{"formula": "CsAsF₆", "sg": "R3̄, no. 148", "case": "(112̄0)-oriented surface, 3.7-Å-thick slab", "xc": "HSE06@PBE", "E_vac − E_VBM [eV]": 10.83}
{"formula": "ordered In₀.₂Ga₀.₄Al₀.₄P", "sg": "Imm2, no. 44", "case": "(100)-oriented surface, 5.9-Å-thick slab", "xc": "SCAN", "E_vac − E_VBM [eV]": 5.43}
{"formula": "Ga₂AlAs₃", "sg": "P3m1, no. 156", "case": "(112̄0)-oriented surface, 8.1-Å-thick slab", "xc": "PBE+D4", "E_vac − E_VBM [eV]": 4.97}
{"formula": "ordered In₀.₅Al₀.₅N", "sg": "R3m, no. 160", "case": "(112̄0)-oriented surface, 9.9-Å-thick slab", "xc": "HSE06@PBE", "E_vac − E_VBM [eV]": 5.96}
{"formula": "zinc-blende Si₀.₅Ge₀.₅", "case": "(110)-oriented surface, H-terminated 11.8 Å slab", "xc": "GGA-PBEsol", "E_vac − E_VBM [eV]": 4.43}
{"formula": "cubic SrF2", "sg": "Fm-3m", "case": "(110) surface, 8.2 Å film", "lab value": "SrF2 (Fm-3m): ionisation energy = 10.96 eV (printed as work function, counted from valence band top)", "xc": "r²SCAN", "E_vac − E_VBM [eV]": 6.92}
{"formula": "CdGeI₄", "sg": "Pm, no. 6", "case": "sheet, thickness of 3 layers", "xc": "LDA", "E_vac − E_VBM [eV]": 6.04}
{"formula": "CdHg4Se4Te", "sg": "Imm2", "case": "(010) surface, 6.7 Å film", "xc": "PBE+D3(BJ)", "E_vac − E_VBM [eV]": 5.16}
{"formula": "CsI₃", "sg": "Pnma, no. 62", "case": "(001)-oriented surface, 5.2-Å-thick slab", "xc": "GGA-PBEsol", "E_vac − E_VBM [eV]": 6.02}
{"formula": "Cs₂HfS₃", "sg": "P2₁/m, no. 11", "case": "(010)-oriented surface, 3.9-Å-thick slab", "xc": "HSE06@PBE", "E_vac − E_VBM [eV]": 5.25}
{"formula": "ferroelectric LiNbO₃", "case": "(112̄0)-oriented surface, 10.3-Å-thick slab", "xc": "GGA-PBEsol", "E_vac − E_VBM [eV]": 6.98}
{"formula": "ScGaO3", "sg": "C2/m", "case": "(100) surface, 12.5 Å film", "xc": "GGA-PBEsol", "E_vac − E_VBM [eV]": 6.51}
{"formula": "Ga₂AlP₃", "sg": "Imm2, no. 44", "case": "(010)-oriented surface, 11.7-Å-thick slab", "xc": "MS2", "E_vac − E_VBM [eV]": 5.80}
{"formula": "MgZn2O3", "sg": "Imm2", "case": "(010) surface, 14.5 Å film", "xc": "HSE06@PBE", "E_vac − E_VBM [eV]": 7.66}
{"formula": "Y₂HfSiO₇", "sg": "Cm, no. 8", "case": "(010)-oriented surface, 4.6-Å-thick slab", "xc": "GGA-PBEsol", "E_vac − E_VBM [eV]": 4.83}
{"formula": "K2Be2AsP", "sg": "P-6m2", "case": "(11-20) surface, 7.6 Å film", "xc": "GGA-PBEsol", "E_vac − E_VBM [eV]": 3.77}
{"formula": "WSSe", "sg": "R3m, no. 160", "case": "sheet, thickness of 2 layers", "xc": "PBE+rVV10L", "remark": "doubtful", "E_vac − E_VBM [eV]": 4.40}
{"formula": "chalcopyrite CuInSe2", "sg": "I-42d", "case": "(110) surface, 8.3 Å film", "lab value": "CuInSe2 (I-42d): ionisation energy = 5.65 eV (single crystal, (011) face, photoelectron spectroscopy)", "xc": "PBE+D3(BJ)", "E_vac − E_VBM [eV]": 4.94}
{"formula": "BeZn₃S₃Se", "sg": "P3m1, no. 156", "case": "(112̄0)-oriented surface, 7.5-Å-thick slab", "xc": "GGA-PBEsol", "E_vac − E_VBM [eV]": 6.00}
{"formula": "Ga₃Te₂Se", "case": "sheet", "xc": "GGA-PBEsol", "E_vac − E_VBM [eV]": 5.13}
{"formula": "ScLuO3", "case": "(001) film, about 12 Å thick (on the ordered crystal's own axes)", "xc": "revTPSS", "E_vac − E_VBM [eV]": 6.05}
{"formula": "defect stannite ZnGa₂S₄", "case": "(101)-oriented surface, 9.3-Å-thick slab", "xc": "GGA-PBEsol", "E_vac − E_VBM [eV]": 6.28}
{"formula": "GaAlNP", "sg": "P3m1, no. 156", "case": "(112̄0)-oriented surface, 3.5-Å-thick slab", "xc": "GGA-PBEsol", "E_vac − E_VBM [eV]": 5.70}
{"formula": "Li₂GeO₃", "sg": "Cmc2₁, no. 36", "case": "(110)-oriented surface, 14.3-Å-thick slab", "xc": "GGA-PBE", "E_vac − E_VBM [eV]": 5.99}
{"formula": "alpha-GeSe", "case": "sheet, 1-layer-thick film", "lab value": "GeSe (orthorhombic (GeS-type, Pnma)): ionisation energy = 5.47 eV (photoemission)", "xc": "LDA", "E_vac − E_VBM [eV]": 4.75}
{"formula": "TiGeO4", "sg": "Cmmm", "case": "(010) surface, 13.0 Å film", "xc": "LAK", "E_vac − E_VBM [eV]": 8.17}
{"formula": "CuPt-ordered GaAs₀.₅Sb₀.₅", "sg": "R3m, no. 160", "case": "(112̄0)-oriented surface, 8.3-Å-thick slab", "xc": "r²SCAN", "E_vac − E_VBM [eV]": 4.93}
{"formula": "BiSbSeTe₂", "sg": "C2/m, no. 12", "case": "sheet, 1-layer-thick film", "xc": "HSE06@PBE", "E_vac − E_VBM [eV]": 5.38}
{"formula": "antifluorite K₂Te", "case": "(111)-oriented surface, 4.8-Å-thick slab", "xc": "r²SCAN", "E_vac − E_VBM [eV]": 3.52}
{"formula": "V₂Cl₂FBr₃", "case": "sheet", "xc": "r²SCAN+rVV10", "remark": "doubtful", "E_vac − E_VBM [eV]": 6.45}
{"formula": "RbScO2", "sg": "R-3m", "case": "(11-20) surface, 8.0 Å film", "xc": "GGA-PBE", "E_vac − E_VBM [eV]": 3.28}
{"formula": "BAl₂As₂Sb", "sg": "Imm2, no. 44", "case": "(100)-oriented surface, 5.8-Å-thick slab", "xc": "LDA", "E_vac − E_VBM [eV]": 5.17}